[PBE0@PBE] Al2GaInO6 in Cm, +1.5% equibiaxial strain in (010): calculated minimum direct band gap = 5.155 eV
[GW (G0W0 from PBE)] ScNbO4 in P-4m2, at 2 GPa: calculated minimum direct band gap = 3.242 eV; vs measured: ScNbO4 (monoclinic wolframite-type, P2/c) at ambient pressure: band gap 4.8 eV (powder, UV-vis diffuse reflectance)
[HSE06] InK2BO4 in F-43m: calculated minimum direct band gap = 3.662 eV
[HSE06] AlGa3As4 in Pm: calculated minimum direct band gap = 1.241 eV; vs measured: Ga0.75Al0.25As (alloy, F-43m): band gap 1.81 eV (film, 300 K, direct, reflectivity)
[PBEsol] Ga2InN3 in P3m1: calculated minimum direct band gap = 0.430 eV
[r2SCAN] MoWO6 in Pc, under +2.4% shear between [001] and [010]: calculated minimum direct band gap = 2.074 eV
[PBE0@PBE] Ge3Si3N8 in P31c: calculated minimum direct band gap = 5.938 eV
[HSE06@PBE] chalcopyrite SnMgP2: calculated minimum direct band gap = 1.901 eV
[HSE06] TiSi3O8 in C2/m: calculated minimum direct band gap = 3.505 eV
[HSE06@PBE] Al2PAs in P3m1, under +3.6% shear between [1-100] and [0001]: calculated minimum direct band gap = 2.683 eV
[r2SCAN+D4] MgAgSb in P4/nmm, with the lattice vectors of KMgSb: calculated minimum direct band gap = 0.809 eV
[HSE06] Mg4SnSiO8 in P3m1, on the lattice of Mg4GeSiO8: calculated minimum direct band gap = 5.023 eV
[rVV10] SnGeTe2 in Pmn21, +1.6% equibiaxial strain in (010): calculated minimum direct band gap = 0.419 eV
[HSE06@PBE] ZrSeS, 2D form: calculated minimum direct band gap = 2.426 eV
[GW (G0W0 from PBE)] GeSiN2O in Cc: calculated minimum direct band gap = 6.004 eV
[HSE06@PBE] HgCd5S3Se3 in Cm, +3% equibiaxial strain in (001): calculated minimum direct band gap = 1.238 eV
[HSE06@PBE] WMoTe4 in P-3m1, +2% uniaxial strain along [0001], other dimensions held: calculated minimum direct band gap = 1.468 eV
[PBEsol] CdPbGeS4 in I-4, biaxially strained by +2.4% in the (001) plane, cell otherwise fixed: calculated minimum direct band gap = 2.320 eV
[r2SCAN] InGaN2 in P3m1, +1% biaxial strain in the (10-10) plane: calculated minimum direct band gap = 0.418 eV; vs measured: In0.5Ga0.5N (alloy, wurtzite, P63mc): band gap 1.75 eV (film, 295 K, optical absorption)
[HSE06@PBE] Zn2Mg2TeSe3 in Fmm2, biaxially strained by +1.5% in the (001) plane, cell otherwise fixed: calculated minimum direct band gap = 2.276 eV
[HSE06@PBE] GeSi2N4 in P21/m, +1.6% biaxial strain in the (001) plane, other dimensions held: calculated minimum direct band gap = 4.708 eV
[HSE06@PBE] Mo3WS6Se2 in Pmm2: calculated minimum direct band gap = 1.770 eV
[LDA] MoSSe, 2D form, in-plane εxx = εyy = +2%: calculated minimum direct band gap = 1.322 eV
[GW (G0W0 from PBE)] rock-salt rubidium hydride: calculated minimum direct band gap = 5.254 eV; vs measured: band gap 4.91 eV (powder, optical transmission)
[LAK] Sn3Si2 in Cm, -1% equibiaxial strain in (001): calculated minimum direct band gap = 0.898 eV
[PBEsol] Ti2ZrO6 in Immm, on the lattice of Hf2ZrO6: calculated minimum direct band gap = 1.281 eV
[r2SCAN] ZnMgO2 in R-3m: calculated minimum direct band gap = 2.979 eV; vs measured: ZnMgO2 (alloy, P63mc): band gap 4.5 eV (film)
[PBEsol] zirconium titanate in P21/m, -0.75% equibiaxial strain in (100): calculated minimum direct band gap = 2.815 eV; vs measured: unstrained ZrTiO4 (alloy, Pbcn): band gap 3.65 eV (diffuse reflectance at room temperature)
[HSE06@PBE] antifluorite Li2Te in Fm-3m, at 4 GPa: calculated minimum direct band gap = 4.565 eV
[HSE06@PBE] Cd2RbCsF6 in Fm-3m, uniaxial strain ∥ [111]: -2%: calculated minimum direct band gap = 5.104 eV
[PBE+D3] AlGa7Sb8 in P-4m2: calculated minimum direct band gap = 0.256 eV
[PBE0] wurtzite SiGe in P63mc, +2.4% biaxial strain in the (11-20) plane: calculated minimum direct band gap = 1.640 eV